First-principles data

At the DFT (PBE) level, a MgZnO$_2$(11$\bar{2}$0) slab (P3m1) (d$_{slab}$ = 6.5 Å) shows an electron affinity χ of 3.13 eV.

At the r²SCAN+rVV10 level, a nanosheet of Hf$_2$ZrSe$_4$Te$_2$ (C2/m) (1 ML) shows an electron affinity χ of 4.97 eV.

At the PBE+D3(BJ) level, a sheet of CdI2-type MgBr2 (P-3m1) (1 layer) shows an electron affinity χ of 2.47 eV.

According to DFT (PBE), a SnGeSb$_2$Te$_5$(010) slab (Cm) (d$_{slab}$ = 6.2 Å) has an electron affinity χ of 3.73 eV.

According to DFT (PBEsol), a wurtzite ZnSe(10$\bar{1}$0) slab (d$_{slab}$ = 3.5 Å) has an electron affinity χ of 3.36 eV. Experimentally, ZnSe (F-43m) has an electron affinity of 4.09 eV (approximate value).

At the DFT (PBE) level, a NaSb(001) slab (P2$_1$/c) (d$_{slab}$ = 11.2 Å) shows an electron affinity χ of 2.69 eV.

According to DFT (PBEsol), a ZrTiO$_4$(100) slab (Pmma) (d$_{slab}$ = 7.8 Å) has an electron affinity χ of 4.31 eV.

At the DFT (PBEsol) level, a TiO$_2$-B(001) slab (d$_{slab}$ = 19.0 Å) shows an electron affinity χ of 4.51 eV. Experimentally, TiO2 (phase not stated) has an electron affinity of 3.9 eV.

At the DFT (PBEsol) level, the (100) surface of YSc2InN4 (I-4m2) (6.9 Å film) shows an electron affinity χ of 2.88 eV.

At the PBE+D3(BJ) level, the (001) surface of InAlO3 (C2/m) (11.7 Å film) shows an electron affinity χ of 5.64 eV.

At the DFT (PBEsol) level, a SrSnS$_3$(010) slab (Pnma) (d$_{slab}$ = 5.8 Å) shows an electron affinity χ of 4.52 eV.

According to DFT (PBEsol), a scheelite-type NaReO$_4$(001) slab (d$_{slab}$ = 8.7 Å) has an electron affinity χ of 4.55 eV.

At the vdW-DF-cx level, a nanosheet of 2H-MoTe$_2$ (3L) shows an electron affinity χ of 3.89 eV. When MoTe2 (P63/mmc) is measured, the electron affinity is 4.14 eV (film, 5.6 nm, UPS valence edge combined with the Tauc gap).

According to DFT (PBEsol), a Zn$_6$SeTe$_5$(100) slab (C2) (d$_{slab}$ = 6.4 Å) has an electron affinity χ of 3.79 eV.

At the DFT (PBEsol) level, a NaBeAs(11$\bar{2}$0) slab (P6$_3$/mmc) (d$_{slab}$ = 3.8 Å) shows an electron affinity χ of 2.67 eV.

At the DFT-LDA level, an In$_3$As$_2$Sb(100) slab (I$\bar{4}$m2) (d$_{slab}$ = 6.6 Å) shows an electron affinity χ of 4.58 eV.

At the PBE+D3(BJ) level, a RbKH$_2$(11$\bar{2}$0) slab (R$\bar{3}$m) (d$_{slab}$ = 4.1 Å) shows an electron affinity χ of 0.98 eV.

According to DFT (PBE), an InAlN$_2$(11$\bar{2}$0) slab (P3m1) (d$_{slab}$ = 5.0 Å) has an electron affinity χ of 4.21 eV.

At the DFT (PBEsol) level, the (11-20) surface of Hg4ZnSeTe4 (R3m) (4.5 Å film) shows an electron affinity χ of 3.75 eV.

At the MS2 level, a nanosheet of 1T-PtSe$_2$ (P$\bar{3}$m1) (1 ML) shows an electron affinity χ of 4.32 eV.

According to r2SCAN meta-GGA, a sheet of Janus PtSSe (P3m1) (3 layers) (remark: doubtful) has an electron affinity χ of 5.78 eV.

According to HSE06@PBE, a beta-Ge$_3$N$_4$(0001) slab (d$_{slab}$ = 7.7 Å) has an electron affinity χ of 4.75 eV.

At the DFT-LDA level, a fluorite CdF$_2$(110) slab (Fm$\bar{3}$m) (d$_{slab}$ = 9.5 Å) shows an electron affinity χ of 5.12 eV. Experimentally, CdF2 (fluorite, Fm-3m) has an electron affinity of 4 eV (single crystal, photoemission yield).

According to DFT (PBE), the (001) surface of RuIn3 (P42/mnm) (3.6 Å film) has an electron affinity χ of 4.03 eV.